First-principles data

At the r²SCANh level, orthorhombic BeAl2S4 (Pnma, no. 62) shows a volume of 18.8 Å³/atom. At the DFT (r2SCAN) level, cubic ThRu2Sn (Fm-3m, no. 225) shows a volume of 19.4 Å³/atom. At the DFT (PBE) level, orthorhombic Ac2O2(CN2) (Cmce, no. 64) shows a volume of 16.5 Å³/atom. Measurements on RbAuBr3 (C2/m) find a volume of 33.93 Å³/atom (diffraction). According to DFT (r2SCAN), monoclinic RbAuBr3 (C2/m, no. 12) has a volume of 34.0 Å³/atom.